Computed values

formula; symmetry; case; functional; remark; result; experiment
α-SnSe; Pnma; sheet, 1 layer; LDA; -; CBM depth below vacuum 3.7 eV; SnSe (orthorhombic (GeS-type, Pnma)): electron affinity 4.03 eV ((100) face, photoemission plus optical absorption)
Hf2CN (100); C2/m, No. 12; 14.6 Å film; PBE; -; surface formation energy 3.2 J/m²; -
GaIn2Sb3 (11-20); P3m1, No. 156; 6.8 Å film; PBEsol; -; ionization potential 4.6 eV; -
TiMoTe2Se2; -; sheet; PBE; -; formation energy per atom -0.6 eV per atom; -
NbMoRu6; P4/mmm; neutral C interstitial, under +2% of biaxial strain in the (001) plane, 32-atom cell; LAK; -; density of electronic states g(E) within roughly 0.4 eV on either side of the Fermi level 0.867 states/eV per atom; -
Mo3CrN4; P-3m1; (10-10) surface, 7.3 Å film; PBEsol; doubtful; "mean distance to the closest neighbouring atom 2.046 Å; slab thickness between the outermost nuclei 6.277 Å; separation of the closest pair of atoms 1.912 Å"; -
2H-TaS2; -; neutral N at an interstitial site, 24-atom cell; PBEsol; -; density of electronic states g(E) within roughly 0.4 eV on either side of the Fermi level 0.426 states/eV per atom; -
Ag2LiZn; P4/mmm; -; PBE+D3(BJ); doubtful; density of electronic states g(E) within roughly 0.4 eV on either side of the Fermi level 0.316 states/eV per atom; -
HgLiTe; Pnma; (100) surface, 15.7 Å film; r2SCAN; doubtful: the cells may differ in a second way, such as a distortion that only some of them made, so their differences needn't come from the stated change; density of electronic states g(E) within roughly 0.2 eV on either side of the Fermi level 0.225 states/eV per atom; -
LiI (110); Fm-3m, No. 225; 8.5 Å film; HSE06@PBE; -; CBM depth below vacuum 2.0 eV; LiI (Fm-3m): electron affinity 1.4 eV
Fe (111); Fm-3m, No. 225; 7.9 Å film; PBEsol; doubtful; surface formation energy 3.2 J/m²; Fe (phase not stated): mean surface energy 2.1 J/m² (generally measured just below melting point)
ordered Sn0.2Si0.8C; Cm, No. 8; neutral C vacancy (site 3 of 5), 30-atom cell; PBE; doubtful: the moment doesn't fit the electron count, so bands are partly filled on this k-mesh; "net μ_spin per cell 1.362 μB; highest spin moment of any atom 0.148 μB"; -
Pb3GeSn2 (11-20); P3m1, No. 156; 9.5 Å film; PBE; -; surface formation energy 0.4 J/m²; -
NiPt2Fe (110); P4/mmm, No. 123; 3.8 Å film; EAM (force field); -; surface formation energy 2.7 J/m²; -
β-Si3N4; P63/m, No. 176; -; HSE06@PBE; -; calculated VBM–CBM gap 5.7 eV; Si3N4 (amorphous): band gap 5.0 eV (298 K)
Bi2Sb4Te9; -; ultrathin sheet; r2SCAN; -; calculated VBM–CBM gap 0.9 eV; -